DFT results

| Compound | Symmetry | System | Functional | Remark | Result | measured |
|---|---|---|---|---|---|---|
| SnTaS4 | No. 10 | 2D sheet, 2 ML | DFT-LDA | - | D(E) averaged from about 0.2 eV below to about 0.2 eV above E_F 0.411 states/eV per atom | - |
| AlGaNiPd | No. 99 | (110) facet, t_film = 6.2 Å | DFT (PBE) | doubtful: it includes the strain energy of another functional's geometry | surface energy per unit area 1.2 J m⁻² | - |
| rock-salt TiC | Fm-3m | - | SevenNet-0 (machine-learned potential) | - | volume 10 Å³ per atom | volume 10.13 Å³/atom (diffraction) |
| LaYO3 | P-3m1 | (11-20) surface, 7.5 Å film | HSE06 hybrid DFT | - | calculated E_gap 3.9 eV | - |
| PtLi | No. 187 | - | DFT (PBE) | - | formation energy per atom -0.6 eV per atom | - |
| VTi2C3 | No. 71 | - | rev-vdW-DF2 | - | D(E) averaged from about 0.2 eV below to about 0.2 eV above E_F 0.333 states/eV per atom | - |
| Sn8CuAu | No. 21 | (010) facet, t_film = 17.7 Å | RPBE | - | workfunction 3.7 eV | - |
| Si2GeO6 | No. 21 | - | r2SCAN meta-GGA | doubtful: it includes the strain energy of another functional's geometry | ΔE_mix vs. P6222 SiO2 and P6222 GeO2 4.290 meV per atom | - |
| GaVTe4 | P2/m | neutral Ga-on-Te antisite (next to 1 Ga and 2 V), 24-atom cell | PBE+D3(BJ) | - | mean outward displacement of first-shell atoms from the defect site 0.120 Å; maximum displacement of a host atom from its unrelaxed position 0.360 Å | - |
| AgNi3 | No. 221 | - | DFT (PBEsol) | - | direction-averaged Drude plasma frequency 5.774 eV; ρ × λ (directional average) 6.601 10⁻¹⁶ Ω m²; enthalpy of mixing ΔH_mix with respect to pure Fm-3m nickel and Fm-3m silver 221.9 meV per atom; polycrystalline Poisson's ratio ν (Hill average) 0.316; speed of sound (longitudinal, polycrystalline) 5.462 km s⁻¹; polycrystalline shear wave velocity 2.833 km s⁻¹ | - |
| HfO2 | No. 137 | (100) facet, t_film = 3.6 Å | revPBE | - | E_vac − E_VBM 6.2 eV | - |
| Ca6SiCO2 | No. 225 | - | DFT-LDA | - | B_0 75 GPa | - |
| VTiZrN3 | No. 156 | - | r2SCAN meta-GGA | - | B_0 283 GPa | - |
| Ga3PAsSb | No. 44 | - | DFT (PBE) | - | lattice constant a 4.120 Å; lattice parameter b 4.121 Å; c 17.44 Å; density ρ 4.899 g/cc; ⟨d_NN⟩ 2.493 Å; shortest interatomic distance 2.443 Å | - |
| CrCl3 | - | sheet | HSEsol | - | highest spin moment of any atom 2.986 Bohr magnetons | - |
| hexagonal La2O2S | P-3m1 | (11-20) surface, 8.1 Å film | PBE+D3 | - | E_vac − E_VBM 4.1 eV | - |